Simulation summary

Task: estimate the r²SCAN result for ordered Si$_{0.5}$Ge$_{0.5}$ (space group P3m1) ((0001)-plane biaxial strain: +4.5%, cell clamped out of plane).
Answer: E$_{strained}$ − E$_{unstrained}$ 53.21 meV/atom and mean in-plane stress σ$_{∥}$ (positive = tensile) 7.999 GPa

Q: What does HISS+SOC give for foordite tin niobate?
A: The calculated energy band gap is 2.92 eV.
In experiments on SnNb2O6 (C2/c), the band gap is 2.4 eV.

Task: estimate the PET-OMAD-S (machine-learned potential) result for Sc2S2Te (space group Immm).
Answer: lowest optical phonon frequency at Γ (imaginary shown as negative) 47.31 cm-1, average lattice thermal conductivity at room temperature 5.588 W m-1 K-1 and average κ$_{L}$ at room temperature (isotopically pure) 5.637 W m-1 K-1

Task: estimate the r²SCAN result for F2 Ra1 Sr1 (space group R$\bar{3}$m) (remark: without LO-TO splitting).
Answer: top zone-centre optical mode 281 cm-1

Q: What does r²SCAN give for Ga1 Hf2 Zn1 (space group Fm$\bar{3}$m)?
A: The volume per atom is 17.9 Å³/atom.

Q: What does r²SCAN give for LaScAuSi2 (space group I-4m2)?
A: The formation energy per atom is -0.83 eV per atom.

Q: What does r²SCAN give for As1 Au1 K1 Rb1 (space group Ama2) (at p = 6 GPa) (remark: doubtful)?
A: The static dielectric constant is 10.3.

Q: What does r²SCAN give for ordered In$_{0.25}$Al$_{0.75}$P (space group Amm2) (at p = 1.5 GPa)?
A: The lattice parameter a is 3.921 Å, the lattice parameter b is 7.846 Å, the unit-cell parameter c is 11.09 Å, the volumetric mass density is 3.113 g/cm^3, the mean nearest-neighbour distance is 2.373 Å and the minimum distance from In to its nearest neighbors is 2.484 Å.

Task: estimate the r²SCAN result for Mo2AlC (space group P63/mmc) (on the lattice of Ta2AlC).
Answer: density of states N(E) averaged over approximately E$_{F}$ ± 0.2 eV 0.550 states/eV per atom

Task: estimate the GGA-PBEsol result for Ta2Co2Ir3Rh (space group Fmmm).
Answer: formation energy per atom -0.53 eV per atom

Q: What does r²SCAN give for bismuth oxyselenide (space group I4/mmm) (+1% uniaxial deformation along [100])?
A: The calculated minimum direct energy gap is 1.658 eV.

Task: estimate the TASK result for Li4AgBr5 (space group R3m).
Answer: calculated minimum direct energy gap 4.200 eV

Task: estimate the r²SCAN result for Ga1 Pt2 Sr1 Ti1 (space group I$\bar{4}$m2) (under biaxial strain of -0.5% in the (001) plane) (remark: without LO-TO splitting).
Answer: top zone-centre optical mode 248 cm-1

Q: What does GLLB-SC give for Rb3Al2GaBi3H3 (space group R3) (+3% uniaxial strain along [1-100], other dimensions held)?
A: The calculated energy band gap is 0.66 eV.

Q: What does HSE give for CsAgMgTe2 (space group I-4m2) (on the lattice of CsAgCdTe2)?
A: The calculated energy band gap is 2.46 eV.

Task: estimate the r²SCAN result for ordered Mg$_{0.25}$Zn$_{1.75}$Ge (space group P$\bar{4}$3m).
Answer: formation energy per atom 0.03 eV per atom

Task: estimate the HISS result for Na2MoO2Te2 (space group C2/c).
Answer: lowest optical phonon frequency at Γ (imaginary shown as negative) 29.44 cm-1

Q: What does GGA-PBEsol give for RhCuAg3 (space group Cm)?
A: The compression modulus is 151 GPa.

Q: What does GGA-PBEsol give for TiSi2-type RuAl$_{2}$?
A: The lattice parameter a is 4.702 Å, the lattice parameter b is 7.976 Å, the unit-cell parameter c is 8.771 Å, the volumetric mass density is 6.261 g/cm^3, the mean nearest-neighbour distance is 2.566 Å and the minimum distance from Ru to its nearest neighbors is 2.566 Å.
As measured, it has a = 8.011, b = 4.716, c = 8.788 Å (orthorhombic TiSi2 type, ceramic, powder XRD, on the paper's own axes) and a density of 6.206 g/cm³ (X-ray).

Q: What does TM give for Al2 Cu2 Hf1 Pd2 Zr1 (space group P$\bar{4}$m2) (remark: doubtful: it includes the strain energy of another functional's geometry)?
A: The formation energy per atom is -0.56 eV per atom.

Q: What does r²SCAN give for Ca2PdNiZn (space group Imm2) (at 20 GPa)?
A: The maximum first-shell bond length around palladium is 2.818 Å and the volumetric strain is -17.98 %.

Task: estimate the AM05 result for Cd2 Ga1 Li1 Te4 (space group I$\bar{4}$2m) (at p = 3 GPa).
Answer: calculated energy band gap 1.53 eV

Task: estimate the GGA-PBEsol result for Au1 Ga1 O8 Se2 (space group C2/m).
Answer: lowest optical phonon frequency at Γ (imaginary shown as negative) -83.62 cm-1, mean electronic dielectric constant ε$_{∞}$ 3.713 and orientationally averaged refractive index in the long-wavelength limit 1.927

Task: estimate the DFT-LDA result for sodium orthotantalate (space group C2/m).
Answer: volume per atom 11.3 Å³/atom

Q: What does HISS give for Cd1 Ge2 Sb4 Zn1 (space group I$\bar{4}$)?
A: The m$_{e}$* is 0.04 m_0.

Q: What does DFT-LDA give for GaBAsSb (space group I212121)?
A: The volume per atom is 19.6 Å³/atom.

Task: estimate the GGA-PBEsol result for Cu3 In2 Te2 (space group R$\bar{3}$m) (remark: without LO-TO splitting).
Answer: top zone-centre optical mode 263 cm-1

Q: What does HSE give for BaSrPd2Ge6 (space group Amm2)?
A: The formation energy per atom is -0.60 eV per atom.

Q: What does r²SCAN give for As1 Cs1 Mg1 (space group C2/m)?
A: The volume per atom is 34.6 Å³/atom.

Q: What does PET-OMat-S (machine-learned potential) give for Ga2 N3 Sc1 (space group Imm2)?
A: The formation energy per atom is -0.84 eV per atom.

Task: estimate the HISS result for VMoN (space group P4/nmm) (on the lattice of NbMoN).
Answer: lowest optical phonon frequency at Γ (imaginary shown as negative) -142.4 cm-1

Q: What does r²SCAN give for CaPb4Se5 (space group I4/m)?
A: The static dielectric constant is 96.2.